Calculations on delafossite AgTaN2 (R-3m) (+1% biaxial strain in the (11-20) plane, other dimensions held) with SCAN yield a calculated direct gap E_g,dir of 1.472 eV. Calculations on trigonal BeCdNCl (P3m1) (under an applied pressure of 20 GPa) with GW (G0W0@PBE) yield a calculated direct gap E_g,dir of 1.389 eV. As measured, GaP0.8As0.2 (alloy, F-43m) has a smallest direct gap of 2.44 eV (polycrystal, 1e+17 carriers per cm³, 300 K, electroreflectance). Calculations on orthorhombic ordered GaP0.8As0.2 (Imm2) with optB88-vdW yield a calculated direct gap E_g,dir of 1.089 eV. Calculations on In2NI (P-6m2) with r2SCAN+rVV10 (remark: doubtful: the gap is so narrow that the bands may be crossed or inverted) yield a calculated direct gap E_g,dir of 0.445 eV. Calculations on trigonal SnSi5C6 (P3m1) (+2% uniaxial strain parallel to [0001]) with PBE yield a calculated direct gap E_g,dir of 2.090 eV. Experiment gives unstrained GaInO3 (β-Ga2O3 type, C2/m) a band gap of 3.3 eV (approximate). Calculations on GaInO3 (R32) (+1.5% uniaxial strain along [0001], other dimensions held) with AM05 yield a calculated direct gap E_g,dir of 1.684 eV. Calculations on rhombohedral SrMgOS (R3m) with HSE06@PBE yield a calculated direct gap E_g,dir of 3.331 eV. With HSE06, we obtain for trigonal AlBP2 (P3m1) a calculated direct gap E_g,dir of 2.109 eV. When ZrO2 (monoclinic, P21/c) is measured, the smallest direct gap is 5.3 eV (electron energy loss spectroscopy). With PBE0@PBE, we obtain for tetragonal zirconia (ZrO2) (I4/m) a calculated direct gap E_g,dir of 6.950 eV. Calculations on tetragonal ordered Hf0.5Zr0.5O2 (P-4m2) (-0.5% uniaxial strain parallel to [001]) with PBE yield a calculated direct gap E_g,dir of 4.319 eV. In the lab, PbBr2 (Pnma) shows a band gap of 4.23 eV (from exciton spectrum). With GW (G0W0@PBE), we obtain for trigonal lead bromide (PbBr2) (P-3m1) a calculated direct gap E_g,dir of 3.645 eV. With revTPSS, we obtain for rhombohedral SbFeO3 (R3c) (under biaxial strain of +1% in the (0001) plane) a calculated direct gap E_g,dir of 1.191 eV. Calculations on a two-dimensional crystal of MoTeSe with HSE06 yield a calculated direct gap E_g,dir of 0.701 eV. Calculations on tetragonal NaNbO2S (P4/mmm) with SCAN yield a calculated direct gap E_g,dir of 1.228 eV. With LDA, we obtain for monoclinic ordered Sc0.5In0.5N (C2/m) a calculated direct gap E_g,dir of 1.372 eV. Calculations on Na2KS3 (Amm2) (+1.5% uniaxial strain along [100]) with HSE06@PBE yield a calculated direct gap E_g,dir of 2.679 eV. In experiments on unstrained HfO2 (phase not stated), the smallest direct gap is 5.9 eV. Calculations on rutile HfO2 (P42/mnm) (+1.6% biaxial strain in the (001) plane, other dimensions held) with GW (G0W0@PBE) yield a calculated direct gap E_g,dir of 5.635 eV. Measurements on LaLuO3 (perovskite, Pnma) find an optical gap of 5.6 eV. With PBE0@PBE, we obtain for trigonal lanthanum lutetium oxide (LaLuO3) (P-3m1) (remark: doubtful) a calculated direct gap E_g,dir of 6.271 eV. With PBEsol, we obtain for a sheet of BiSbSe2Te (+4% uniaxial strain along a shortest lattice vector) a calculated direct gap E_g,dir of 0.983 eV. Measurements on unstrained Si3N4 (cubic spinel, Fd-3m) find a band gap of 4.8 eV (powder, soft X-ray absorption and emission spectroscopy). Calculations on gamma-silicon nitride (+5.4% shear, axes [001] and [110]) with GLLB-SC yield a calculated direct gap E_g,dir of 4.853 eV. Calculations on AlPO4 (I-4) (-2% biaxial strain in the (001) plane) with HSE06@PBE yield a calculated direct gap E_g,dir of 7.767 eV. Experimentally, CdZnSe2 (alloy, F-43m) has a band gap of 2.1 eV (experimental value quoted from Adachi's 2009 compilation). With optB88-vdW, we obtain for CdZnSe2 (P-4m2) a calculated direct gap E_g,dir of 0.701 eV. Calculations on cubic cesium hexafluoroaluminate (-0.5% uniaxial strain parallel to [110]) with PBE0@PBE yield a calculated direct gap E_g,dir of 9.607 eV. With HSE06@PBE, we obtain for orthorhombic indium aluminum nitride (In2AlN3) (Cmc2_1) a calculated direct gap E_g,dir of 1.448 eV.